Simulation summary

Sb2Se2Te (R-3m) by PBE+D3(BJ) -> lattice constant a 4.109 Å, lattice constant c 28.58 Å, density 6.306 g/cm³, mean distance to the nearest neighbour 2.880 Å, shortest distance from Sb to its first shell of neighbours 2.817 Å, longest distance from Sb to its first shell of neighbours 3.133 Å [lab value: a = 4.105 Å (tetradymite type)]
W2MoN3 (Amm2) by PET-OMAD-S (machine-learned potential) -> energy relative to the Imm2 order with 50% unlike pairs -0.654 meV/atom
CsMnBi (P4/nmm) by HSE06 -> net magnetic moment 0.00 μB per atom
InGaP2 (Cm) by SevenNet-0+D3(BJ) (machine-learned potential) -> volume 22.7 Å³ per atom
BiSbBr6, two-dimensional crystal by PBE -> ionization potential 6.70 eV
LiAgH2 (R-3m) by PBEsol -> volume 9.1 Å³ per atom
Ba3TaHf2O9 (P4/mmm) by r2SCAN (remark: doubtful) -> density of states within about 0.4 eV of the Fermi level 0.148 states/eV per atom
ScTi6W (P-6m2) by PET-OMAD-S (machine-learned potential) (remark: without LO-TO splitting) -> highest zone-center phonon frequency 285 cm⁻¹
hexagonal close-packed Pd by PBE -> calculated band gap 0.00 eV [lab value: Pd (Fm-3m): band gap = 0 eV (a metal, no gap)]
CoNiZnSn (P4mm), +2.4% biaxial strain in the (001) plane, other dimensions held by SCAN -> net magnetic moment 0.37 μB per atom
C, two-dimensional crystal, biaxial strain ε∥ = +1.6% by AM05 (remark: doubtful) -> work function 4.57 eV
GaSe, sheet, +1.5% uniaxial strain in its plane, at right angles to a shortest lattice vector by PBE+D3 -> ionization potential 5.78 eV
HfZrRu2O8 (C222) by PBEsol (remark: not the ground state) -> volume 12.9 Å³ per atom
MnFeCoSn (F-43m), -1.5% uniaxial strain parallel to [110] by PET-OMat-S (machine-learned potential) -> volume 13.2 Å³ per atom
InGa3Se2S2 (P3m1), +2.4% (10-10) biaxial strain by HSE06@PBE -> calculated band gap 1.45 eV
NaSbSeTe, two-dimensional crystal, ε = +2.4% along the shortest lattice translation, zero transverse strain by PBEsol -> calculated band gap 0.39 eV
FeCo3 (P4/mmm) by vdW-DF2 -> net magnetic moment 1.81 μB per atom
ZrPtSe4 (P-3m1), under biaxial strain of +1.6% in the (0001) plane, other dimensions fixed by PBE+D3(BJ) -> density of states within about 0.2 eV of the Fermi level 0.168 states/eV per atom, energy relative to the unstrained cell 5.656 meV/atom, mean in-plane stress, positive in tension 2.558 GPa
V2Co9Ni3As7 (P-6) by PBE -> formation energy -0.21 eV per atom
Si (Ia-3) by Tersoff (force field) -> volume 18.3 Å³ per atom [lab value: volume = 18.26 Å³/atom (diffraction)]
InAl7N8 (Pm), lattice parameters set to GaAl7N8 values by PBEsol0 -> calculated band gap 4.72 eV
TiMoSi2 (Pmm2), -0.75% (001) biaxial strain by MACE-MPA-0 (machine-learned potential) (remark: doubtful: it relaxed to a cell whose proportions differ from the given one's by over 8%) -> volume 14.2 Å³ per atom
hexagonal-diamond Ge by rSCAN -> volume 22.8 Å³ per atom [lab value: Ge (Fd-3m): volume = 22.63 Å³/atom (298 K, diffraction)]
Zr2Se3S (Cm) by PBE+D3(BJ) -> volume 23.8 Å³ per atom
Ge2As2Te5 (P-3m1), -3% biaxial strain in the (0001) plane by rev-vdW-DF2 -> lattice constant a 4.029 Å, lattice constant c 17.22 Å, density 6.402 g/cm³, mean distance to the nearest neighbour 2.881 Å, shortest distance from Te to its first shell of neighbours 2.826 Å, longest distance from Te to its first shell of neighbours 3.006 Å [lab value: unstrained Ge2As2Te5 (trigonal, P-3m1): a = 4.084, c = 17.01 Å, density = 6.3 g/cm³ (X-ray density)]
K2PdC2 (P-3m1), +2.4% uniaxial strain parallel to [0001] by PET-MAD-S 1.6 (machine-learned potential) -> energy relative to the unstrained cell 9.472 meV/atom, uniaxial stress, positive in tension 5.285 GPa
NaZnF3 (Pnma) by PBEsol -> volume 11.7 Å³ per atom [lab value: volume = 11.72 Å³/atom (293 K, diffraction)]
spinel Co3S4, +1% (001) biaxial strain by PBE -> density 4.978 g/cm³, mean distance to the nearest neighbour 2.176 Å, shortest distance from S to its first shell of neighbours 2.142 Å, longest distance from S to its first shell of neighbours 2.271 Å, strain normal to the (001) plane -1.045 % [lab value: unstrained Co3S4 (linneite, cubic, Fd-3m): density = 4.86 g/cm³]
HfZrSi2O8 (Cmm2) by LDA -> mean electron effective mass 1.79 electron masses
CsBr (P63/mmc) by PBE+D4+SOC (remark: doubtful: it includes the strain energy of another functional's geometry) -> formation energy -1.89 eV per atom [lab value: CsBr (CsCl type, Pm-3m): formation enthalpy = -94.3 kcal/mol, or -2.04 eV/atom (298 K)]
GaAlP2 (P3m1), +1.6% uniaxial strain along [0001] by PET-MAD-S 1.6 (machine-learned potential) -> energy relative to the unstrained cell 2.620 meV/atom, uniaxial stress, positive in tension 2.592 GPa
Ni2Ga2N (P4/mmm) by PBE (remark: doubtful: it includes the strain energy of another functional's geometry) -> formation energy 0.35 eV per atom